Computed values

HSE06+D3 run on C16 Zr2Ni finished: cell parameter a = 6.330 Å, c-axis length = 5.170 Å [measured: a = 6.483, c = 5.267 Å (CuAl2 (C16) type, 298 K)]
PBE+D3 run on rhombohedral neodymium aluminate finished: cell parameter a = 5.347 Å, c-axis length = 12.919 Å [measured: a = 5.322, c = 12.916 Å]
LDA run on infinite-layer LaNiO2 finished: cell parameter a = 3.843 Å, c-axis length = 3.329 Å [measured: a = 3.958, c = 3.363 Å (infinite-layer tetragonal, 300 K, powder XRD)]
PBEsol run on B2 YIr finished: cell parameter a = 3.385 Å [measured: a = 3.4 Å]